Calculated properties

InBeF3 (Pca21) by r2SCAN+rVV10 -> D_calc 4.10 g/cm3, E_coh 4.67 eV/atom
thallium calcium bromide (Cmcm) by r2SCAN+rVV10 -> V/N 31.7 Å³ per atom
GaSb at +2% strain by HSE with spin-orbit coupling, exact exchange interpolated by composition -> energy of the lowest X or L valley above the Γ valley 0.283 eV
AlScTeO6 (P312) by NEVPT2 -> ⁴A2→⁴T2 transition energy of Cr³⁺ 1.53 eV, energy of the ⁴T1(F) ligand-field band of trivalent chromium 2.43 eV
δ-dinickel silicide, interstitial C by DFT (r2SCAN) -> binding energy (BE) of one additional C atom -2.76 eV, volume occupied by a single inserted C atom 8.8 Å3, change in total magnetic moment of the cell on adding one C atom 0.00 μ_B
Al2Fe (Fm-3m) by DFT (r2SCAN) -> D_calc 3.75 g/cm3, E_coh 3.89 eV/atom, total density of states (TDOS) at E_F 0.563 per eV per atom
Si(001) slab with an additional 1 Ge and 3 H (config. 67297d) by our DFT code (PBEsol) -> ΔE vs. initial structure -0.06 eV
BaMg2Sb2 (P-3m1) by hybrid DFT (HSE06) -> computed VBM–CBM gap 1.36 eV
SiO2: α-quartz with 1 B, 2 O and 1 H added, structure d06afe by our DFT code (PBEsol) -> ΔE vs. initial structure -12.90 eV
ZnTe grown in a hydrogen ambient (10^0 bar, 1000 °C, anion share 0.2) with Li at a doping level of 10^19.3 cm⁻³ by VASP (PBEsol with hybrid band edges) -> log₁₀ of the hole density in cm⁻³ 17.64, acceptor energy level 0.0447 eV, base-10 logarithm of the equilibrium solubility in cm⁻³ 21.08, supersaturation of the dopant -0.328 eV
NaLaS2 (P2/m) by DFT-PBEsol -> V/N 24.7 Å³ per atom
CdTe: CdTe with 2 Cl added and 3 Te removed, in charge state +2, structure e3283b by our DFT code (PBEsol) -> ΔE vs. initial structure 0.03 eV
W4MoC5 (Amm2) by DFT (r2SCAN) -> formation energy per atom -0.17 eV/atom
ordered Ba0.75Ca0.25Nd2PdO5 (I4) by DFT (r2SCAN) -> V/N 14.9 Å³ per atom
HfAs2 (Pnma) by DFT (r2SCAN) -> formation energy per atom -0.84 eV/atom
Zn3K2S4 (Ibam) by hybrid DFT (HSE06) -> computed lowest direct bandgap 3.81 eV [experiment: Zn3K2S4 (P2/c): band gap 3.7 eV (powder, diffuse reflectance)]
PtBa (P-6m2), (11-21) face by DFT-PBE -> specific surface energy 0.38 J m-2
CdSb2Te4 (R-3m) by r2SCAN+rVV10 -> computed lowest direct bandgap 0.40 eV
Rb2NaScF6:Cr³⁺ by embedded-cluster CASCI(3,5) on r2SCAN orbitals -> ²E_g energy level 1.970 eV, ⁴A_2g → ⁴T_2g absorption peak 1.696 eV, emission energy 1.343 eV
Mn2ThSi2 (I4/mmm) by DFT (r2SCAN) -> net spin moment 0.00 μB/atom
Rb3SbTe4 (P1) by r2SCAN+rVV10 -> formation energy per atom -0.79 eV/atom
copper manganese arsenide (Pnma) by DFT (r2SCAN) -> V/N 15.2 Å³ per atom
Rh3Ir (Pnnm) by DFT-PBE -> V/N 14.2 Å³ per atom
RhLaH (Cmcm), (111) face by r2SCAN+rVV10 (remark: perhaps lowered by a distortion) -> specific surface energy 0.49 J m-2